As measured, CoTi (Pm-3m) has a bulk modulus of 154 GPa.
Task: estimate the EAM (force field) result for B2 CoTi in Pm-3m.
Answer: compression modulus 129 GPa

Q: What does PBEsol give for TiMoN2 in P-3m1 (+0.5% biaxial strain in the (0001) plane)?
A: The volume per atom is 9.7 Å3/atom.

Task: estimate the rev-vdW-DF2 result for WMoSe2Te2 in P3m1 (+2% biaxial strain in the (0001) plane, other dimensions held) (remark: doubtful).
Answer: strain energy per atom 10.06 meV/atom

Task: estimate the r²SCAN result for B6P5As in Cm, monoclinic.
Answer: harmonic average of the effective mass of holes over crystal directions 0.264 m0